First-principles data

Q: What does PBE+D3 give for Ga₄As₃P (P-43m)?
A: The calculated band gap is 0.64 eV.
In experiments on Ga4As3P (alloy, F-43m), the band gap is 1.72 eV (film, photoluminescence).

Task: estimate the PET-OMat-S (machine-learned potential) result for Al₃PAs₂ (P3m1).
Answer: lowest optical phonon at the zone centre (negative if imaginary) 65.45 cm⁻¹

Task: estimate the PET-MAD-S 1.6 (machine-learned potential) result for Zn₄SnGeSi₂N₈ (P1).
Answer: volume 11.3 Å³/atom

Q: What does PW91+U give for a (010)-oriented surface of CdMnZnTe₃ (Imm2) (slab thickness = 8.8 Å)?
A: The net magnetic moment is 0.83 μB/atom.

Q: What does r2SCAN give for the (110) surface of CdPdO2 (Pmna) (7.0 Å film)?
A: The ionization energy is 5.38 eV.

Q: What does PBE+D3(BJ) give for WSSe (Imm2)?
A: The volume is 18.7 Å³/atom.

Q: What does PBE give for Sc substituting for Ti in TiTaSi4 (C2) (1 in 5) (remark: doubtful: it includes the strain energy of another functional's geometry)?
A: The substitution energy is -0.06 eV.

Task: estimate the PBE+D3(BJ) result for a nanosheet of In₂SeS (P3m1) (2-layer).
Answer: mean distance to the nearest neighbour 2.599 Å, height between the outermost atoms 13.48 Å and mean spacing of the layers 8.203 Å